Q: What does PET-OMat-S (machine-learned potential) give for RbNaLi2S2 in No. 99?
A: The shear modulus (VRH average) is 12.84 GPa, the Young's modulus (Voigt–Reuss–Hill average) is 32.58 GPa, the single-crystal elastic constant C11 is 58.64 GPa, the single-crystal elastic constant C12 is 3.81 GPa, the single-crystal elastic constant C13 is 13.91 GPa and the single-crystal elastic constant C33 is 33.56 GPa.

Task: estimate the r²SCAN result for vanadium diphosphide in No. 12.
Answer: mass density 4.586 g/cc, average nearest-neighbor distance 2.370 angstrom, lattice constant a 8.410 angstrom, b 3.112 angstrom, c 7.157 angstrom and lattice angle β of the conventional cell 119.2 °
In experiments on it, the density is 4.557 g/cm³ (X-ray) and a = 8.463, b = 3.105, c = 7.169 Å (Rietveld refinement of powder XRD, on the paper's own axes).

Q: What does r2SCAN-L give for LaAl2Si2 in No. 164 ((0001) biaxial strain, ε = +1%)?
A: The V/N is 21.8 Å^3/atom.

Q: What does r²SCAN give for Cs3VO4 in Imm2?
A: The mass density is 4.459 g/cc, the average nearest-neighbor distance is 2.141 angstrom, the lattice constant a is 6.350 angstrom, the b is 8.859 angstrom, the c is 6.799 angstrom and the average distance from the Cs site to the atoms in its nearest-neighbour shell is 2.972 angstrom.

Q: What does r2SCAN+SOC give for SrAgSn in No. 194 (remark: doubtful: it relaxed to a cell whose proportions differ from the given one's by over 8%)?
A: The V/N is 28.8 Å^3/atom.

Q: What does LDA give for AlInSi2O7 in No. 5?
A: The bulk elastic modulus is 186 GPa.

Task: estimate the MACE-MPA-0 (machine-learned potential) result for CaMg3H4P4 in P2 (remark: doubtful: it relaxed to a cell whose proportions differ from the given one's by over 8%).
Answer: formation energy per atom -0.42 eV per atom

Task: estimate the r2SCAN+SOC result for In7Sn2 in No. 162.
Answer: formation energy per atom 0.04 eV per atom

Task: estimate the r²SCAN result for molybdenum monoarsenide in No. 187 ([0001] axis strained uniaxially by -1%).
Answer: electrical resistivity at 300 K 14.2 μΩ-cm

Q: What does optPBE-vdW give for NiCu4 in No. 87 (under biaxial strain of +2.4% in the (001) plane, other dimensions fixed)?
A: The mean density of states in a window of roughly ±0.2 eV centred on EF is 0.458 states/eV per atom, the elastic strain energy is 11.43 meV/atom and the average in-plane stress (σxx + σyy)/2 (tensile > 0) is 6.287 GPa.

Q: What does SevenNet-l3i5 (machine-learned potential) give for CaSe2 in No. 63?
A: The V/N is 26.8 Å^3/atom.

Q: What does LDA give for zincblende magnesium selenide ((111) biaxial strain, ε = -2.4%)?
A: The calculated smallest valence-to-conduction band gap at the same k-point is 2.404 eV.
In the lab, unstrained MgSe (zincblende, F-43m) shows a band gap of 4.0 eV.

Q: What does PBEsol give for Ca5Mg in No. 189?
A: The formation energy per atom is 0.00 eV per atom.

Task: estimate the PBEsol result for LaYTl2TeS3 in No. 6.
Answer: formation energy per atom -1.37 eV per atom

Task: estimate the vdW-DF-cx result for Lu2PdAg in No. 123 (remark: without LO-TO splitting).
Answer: highest-frequency Γ mode without LO–TO splitting 133 1/cm

Task: estimate the HSE06 result for Si4C3Ge in No. 215 ((001) biaxial strain, ε = -1.5%) (remark: doubtful: the k-mesh, or the interpolation on it, may be too coarse).
Answer: mean density of states in a window of roughly ±0.2 eV centred on EF 0.068 states/eV per atom